DFT results

Formula; Space group; System; Theory; Remark; Result; measured
tetragonal TiRuIrAl; P4mm, No. 99; -1% uniaxial strain along [110]; DFT-PBEsol; -; "lattice constant a 3.028 Å; c lattice constant 6.005 Å; density 11.10 g/cc; average nearest-neighbor distance 2.585 Å; d_min(Al–first shell) 2.590 Å; distance from aluminum to the furthest atom in its first coordination sphere 3.087 Å"; -
GaVCGe; P3m1; at 1.5 GPa; DFT-PBEsol; -; "lattice constant a 3.191 Å; c lattice constant 13.86 Å; density 5.580 g/cc; average nearest-neighbor distance 2.097 Å; d_min(C–first shell) 1.752 Å; distance from carbon to the furthest atom in its first coordination sphere 2.015 Å"; -
trigonal TiMoSSe3; P3m1, No. 156; -2% biaxial strain in the (0001) plane; PBE+D3(BJ); -; "lattice constant a 3.252 Å; c lattice constant 24.99 Å; density 5.987 g/cc; average nearest-neighbor distance 2.482 Å; d_min(Se–first shell) 2.516 Å; distance from selenium to the furthest atom in its first coordination sphere 2.544 Å"; -
orthorhombic HfZr3O8; Pmm2, No. 25; -; DFT-PBE; -; "lattice constant a 3.617 Å; cell length b 7.233 Å; c lattice constant 5.278 Å; density 6.976 g/cc; average nearest-neighbor distance 2.075 Å; d_min(Hf–first shell) 2.070 Å"; -
orthorhombic La2Co3; Cmce, No. 64; +1% biaxial strain in the (001) plane; DFT-PBE; -; "lattice constant a 4.817 Å; cell length b 10.42 Å; c lattice constant 7.664 Å; density 7.854 g/cc; average nearest-neighbor distance 2.623 Å; d_min(Co–first shell) 2.408 Å"; La2Co3 (Cmce): a = 4.853, b = 10.35, c = 7.801 Å (on the paper's own axes)
rhombohedral Al8BC5; R-3m, No. 166; +0.8% uniaxial strain along [0001]; DFT-PBEsol; -; "lattice constant a 3.362 Å; c lattice constant 50.95 Å; density 2.864 g/cc; average nearest-neighbor distance 1.990 Å; d_min(C–first shell) 1.932 Å; distance from carbon to the furthest atom in its first coordination sphere 2.210 Å"; -
trigonal SnReS3Se; P3m1, No. 156; at 0.5 GPa; rVV10; -; "lattice constant a 3.621 Å; c lattice constant 11.53 Å; density 6.090 g/cc; average nearest-neighbor distance 2.547 Å; d_min(Sn–first shell) 2.592 Å; distance from tin to the furthest atom in its first coordination sphere 2.697 Å"; -
B2 HfCo; -; -; DFT-PBEsol; not the ground state; "lattice constant a 3.108 Å; density 13.13 g/cc; average nearest-neighbor distance 2.692 Å"; a = 3.165 Å (primitive cubic, powder, mechanically alloyed)
BaTiO3; Amm2; -3% biaxial strain in the (001) plane; DFT-PBE; -; "lattice constant a 3.853 Å; cell length b 5.601 Å; c lattice constant 5.924 Å; density 6.058 g/cc; average nearest-neighbor distance 2.047 Å; d_min(Ba–first shell) 2.749 Å"; "BaTiO3 (Amm2): a = 3.99, b = 5.669, c = 5.682 Å (diffraction, on the paper's own axes); unstrained BaTiO3 (P4mm): density = 6 g/cm³ (300 K)"
Ge9Si; I-4m2; -1.2% biaxial strain in the (001) plane; DFT-r2SCAN; -; "lattice constant a 3.951 Å; c lattice constant 28.38 Å; density 5.111 g/cc; average nearest-neighbor distance 2.428 Å; d_min(Si–first shell) 2.404 Å; distance from silicon to the furthest atom in its first coordination sphere 2.404 Å"; -
monoclinic Sn2GeSiO8; C2, No. 5; +0.75% biaxial strain in the (100) plane; DFT-PBEsol; -; "lattice constant a 6.998 Å; cell length b 7.080 Å; c lattice constant 7.726 Å; density 4.044 g/cc; average nearest-neighbor distance 1.741 Å; d_min(O–first shell) 1.639 Å"; -
rhombohedral Ag2ClI; R-3m, No. 166; -; DFT (LDA); -; "lattice constant a 4.063 Å; c lattice constant 18.84 Å; density 6.990 g/cc; average nearest-neighbor distance 2.783 Å"; -